Simulation summary

Au$_{6}$InSn$_{2}$ (space group C2/m); AM05; density of states within about 0.2 eV of the Fermi level: 0.347 states/eV per atom
Nb$_{3}$Co$_{2}$Rh (space group Cm), at a pressure of 12 GPa; optPBE-vdW; volume: 14.1 Å³/atom
Ag$_{4}$InSn$_{2}$Sb (space group Pmm2); hybrid DFT (HSE06); formation energy: 0.08 eV/atom
In$_{2}$GaSe$_{2}$S (space group P3m1), at a pressure of 1 GPa; HSE06+D3; hole mass (harmonic mean over directions): 0.313 m_e
AlB$_{6}$As$_{7}$ (space group R3); DFT (r2SCAN); bulk modulus: 126 GPa
NaH$_{2}$I (space group P2$_{1}$/m); PET-MAD-S 1.6+D3(BJ) (machine-learned potential) (remark: doubtful); shear modulus (Hill average): 6.29 GPa; Young's modulus (Hill average): 15.65 GPa; Poisson's ratio (Hill average): 0.245
cobalt sulfarsenide (space group P2$_{1}$/c), constrained to the CoPS lattice; hybrid DFT (HSE06); calculated smallest direct gap: 1.527 eV
TaWRuNi$_{5}$ (space group Amm2); DFT (r2SCAN); formation energy: -0.18 eV/atom
KLiTlBi (space group R3m); hybrid DFT (HSE06); formation energy: -0.38 eV/atom
Co3Pt4Cu5 (space group P3m1), +1.5% uniaxial strain along [11-20]; DFT (r2SCAN); density of states within about 0.4 eV of the Fermi level: 0.659 states/eV per atom; spin polarisation near the Fermi level: -30.87 %; largest spin moment on one atom: 2.103 μB; energy relative to the unstrained cell: 2.410 meV/atom; uniaxial stress, positive in tension: 3.658 GPa
Ca$_{2}$AgBiTe$_{4}$ (space group P2/m); DFT-PBEsol; volume: 30.1 Å³/atom
BaCdSbF (space group P4/nmm); DFT-PBEsol; volume: 25.0 Å³/atom; vs experiment: volume = 25.53 Å³/atom (200 K, diffraction)
Sc$_{4}$P$_{2}$SbAsO$_{16}$ (space group Immm); MS1; median energy of the optical transitions: 9.234 eV
Pt$_{3}$Co$_{4}$Ge$_{4}$ (space group P3m1); PET-OMat-S (machine-learned potential) (remark: without LO-TO splitting); highest zone-center phonon frequency: 300 cm-1
Sr$_{3}$Ta$_{2}$O$_{8}$ (space group R$\bar{3}$m), -2% uniaxial strain parallel to [1$\bar{1}$00]; MACE-MPA-0 (machine-learned potential) (remark: doubtful: the cells may differ in a second way, such as a distortion that only some of them made, so their differences needn't come from the stated change); energy relative to the unstrained cell: 0.445 meV/atom; uniaxial stress, positive in tension: -1.732 GPa
strontium metatantalate (space group P4/mmm), (001) biaxial strain, ε = +1%; DFT-PBEsol; median energy of the optical transitions: 6.110 eV; energy relative to the unstrained cell: 3.570 meV/atom; mean in-plane stress, positive in tension: 4.402 GPa
AgNi$_{2}$IO$_{6}$ (space group R3); DFT (r2SCAN) (remark: not the ground state); volume: 11.5 Å³/atom
Ag$_{9}$InSn$_{2}$ (space group P$\bar{6}$m2); LDA (VWN); density of states within about 0.4 eV of the Fermi level: 0.317 states/eV per atom
SrAlGeH (space group P3m1), biaxially strained by +2% in the (10$\bar{1}$0) plane, cell otherwise fixed; DFT (r2SCAN); mean distance to the nearest neighbour: 2.126 Å
Cd$_{3}$Be$_{2}$Se$_{4}$Te (space group R3m); PET-OMAD-S+D3(BJ) (machine-learned potential); shear modulus (Hill average): 18.65 GPa; Young's modulus (Hill average): 50.46 GPa; elastic constant C11: 73.75 GPa; elastic constant C12: 38.87 GPa; elastic constant C13: 44.07 GPa; elastic constant C33: 131.9 GPa
Cu2Cr3VS8 (space group R-3m); DFT-PBEsol; formation energy: -0.71 eV/atom
BaCo3Ni2 (space group P6/mmm), on the lattice of BaRh3Ni2; hybrid DFT (HSE06); net magnetic moment: 1.13 μB/atom
CuPt$_{2}$AgAl$_{4}$ (space group Pmmm); DFT-PBEsol; formation energy: -0.54 eV/atom
V3Al2C2N3 (space group R3m), -3% biaxial strain in the (10-10) plane; AM05; calculated band gap: 0.00 eV
tetragonal tungsten bronze K$_{2}$LaNb$_{5}$O$_{15}$ (space group P4/mbm), (001) biaxial strain, ε = -3.6%; DFT (r2SCAN); lattice constant a: 12.17 Å; lattice constant c: 3.975 Å; density: 5.199 g/cm³; mean distance to the nearest neighbour: 2.027 Å; shortest distance from O to its first shell of neighbours: 1.873 Å; longest distance from O to its first shell of neighbours: 1.997 Å
Ag$_{2}$CdSnSe$_{2}$Te$_{2}$ (space group C2); hybrid DFT (HSE06); calculated band gap: 0.78 eV
FePt$_{3}$ (space group I4/mmm), (001) biaxial strain, ε = -1.5%; r2SCAN+rVV10; volume: 14.4 Å³/atom; vs experiment: unstrained FePt3 (Pm-3m): volume = 14.42 Å³/atom (diffraction)
Cu$_{2}$As$_{2}$SeS (space group Pc); DFT (LDA) (remark: doubtful: it includes the strain energy of another functional's geometry); formation energy: -0.09 eV/atom
InAlPSb (space group Pmmm), on the lattice of InGaPSb; mBEEF (remark: doubtful); mean Fermi velocity: 9.040 10⁵ m/s
W$_{2}$Ir$_{4}$CuNi (space group P4/nmm), (001) biaxial strain, ε = +3%; DFT (r2SCAN); density of states within about 0.4 eV of the Fermi level: 0.594 states/eV per atom; mean in-plane stress, positive in tension: 10.17 GPa
SbS$_{2}$ (space group C2/m), (001) biaxial strain, ε = +1.5%; GW (G0W0@r2SCAN); calculated smallest direct gap: 1.831 eV
Hf$_{4}$SnS$_{3}$Se$_{7}$ (space group P3m1), -0.8% uniaxial strain parallel to [1$\bar{1}$00]; PET-MAD-S 1.6+D3(BJ) (machine-learned potential); volume: 24.3 Å³/atom